Calculated properties

When orthorhombic ordered ScSbSe1.5Te1.5 [Imm2, no. 44] is calculated with DFT-r2SCAN, the average volume per atom is 28.3 Å3/atom.
We ran MACE-MPA-0 (machine-learned potential) on hexagonal AgCu7 [P-6m2, no. 187] ((10-10) biaxial strain, ε = -0.75%) and found that its average volume per atom is 12.8 Å3/atom.
When orthorhombic AlCdF5 [Immm, no. 71] is calculated with SevenNet-l3i5 (machine-learned potential), the average volume per atom is 13.7 Å3/atom.
When hexagonal PdFeS2 [P-6m2, no. 187] (at a pressure of 16 GPa) is calculated with DFT (LDA), the average volume per atom is 12.9 Å3/atom.
When tetragonal Pt5Lu2Si2 [P4/mmm, no. 123] is calculated with PET-OMat-S (machine-learned potential), the average volume per atom is 16.9 Å3/atom.
Experimentally, C14H10N2 (P21/c) has a volume of 9.51 Å³/atom (296 K, diffraction). We ran r2SCAN+D3(BJ) on monoclinic C14H10N2 [P21/c, no. 14] and found that its average volume per atom is 9.0 Å3/atom.
In the lab, SiC (P3m1) at ambient pressure shows a volume of 10.34 Å³/atom (diffraction). We ran MEAM (force field) on 33R-SiC [R3m, no. 160] (at a pressure of 8 GPa) and found that its average volume per atom is 10.0 Å3/atom.
In the lab, SrTiO3 (Pm-3m) shows a volume of 11.91 Å³/atom (diffraction). We ran DFT-r2SCAN on cubic SrTiO3 [Pm-3m] and found that its average volume per atom is 11.9 Å3/atom.
When HgMgSeTe [R3m] is calculated with vdW-DF-cx, the average volume per atom is 31.6 Å3/atom.
Measurements on InNaS2 (R-3m) find a volume of 20.76 Å³/atom (diffraction). We ran DFT-PBEsol on tetragonal InNaS2 [I-42d, no. 122] and found that its average volume per atom is 26.1 Å3/atom.
When cubic InAu6Sr2 [Fm-3m, no. 225] (at a pressure of 0.5 GPa) is calculated with DFT-PBEsol, the average volume per atom is 23.0 Å3/atom.
When monoclinic Sn3Pd8 [C2/m, no. 12] (uniaxial [100] strain of +3%) is calculated with DFT-PBEsol, the average volume per atom is 16.0 Å3/atom.
We ran DFT-HSE06 on cubic PtNiCr6 [Pm-3, no. 200] and found that its average volume per atom is 11.7 Å3/atom.
When hexagonal Cu2SnIn [P-6m2, no. 187] is calculated with PET-OMat-S (machine-learned potential), the average volume per atom is 19.2 Å3/atom.
When monoclinic Nb3WS7Te [Pm, no. 6] ((001) biaxial strain, ε = +2.4%) is calculated with rev-vdW-DF2, the average volume per atom is 20.8 Å3/atom.
We ran DFT-r2SCAN on monoclinic MgSiAsP [Cc, no. 9] (P1 ordering, 67% unlike pairs) and found that its average volume per atom is 22.0 Å3/atom.
When monoclinic Ru2Mo [C2/m, no. 12] is calculated with DFT-PBEsol, the average volume per atom is 14.0 Å3/atom.
When Co6Pd2Sn3Sb [Pmm2] is calculated with MACE-MPA-0 (machine-learned potential), the average volume per atom is 16.4 Å3/atom.
We ran r2SCAN+SOC on tetragonal ZnPdSrAsSb [P4/nmm, no. 129] and found that its average volume per atom is 22.3 Å3/atom.
When rhombohedral Au2BaSi [R3m, no. 160] is calculated with DFT-r2SCAN, the average volume per atom is 25.2 Å3/atom.
We ran MS1 on tetragonal AgPd2Mg [P4/mmm, no. 123] (remark: doubtful: it relaxed to a cell whose proportions differ from the given one's by over 8%) and found that its average volume per atom is 15.6 Å3/atom.
When orthorhombic LuLaMgO4 [Aem2, no. 39] is calculated with SevenNet-l3i5+D3(BJ) (machine-learned potential), the average volume per atom is 12.8 Å3/atom.
When Mg3Y3RhAgCu [P-6] is calculated with vdW-DF3-opt2, the average volume per atom is 21.4 Å3/atom.
We ran PET-MAD-S 1.6 (machine-learned potential) on Mg4S2SeTe [I-42m] and found that its average volume per atom is 26.1 Å3/atom.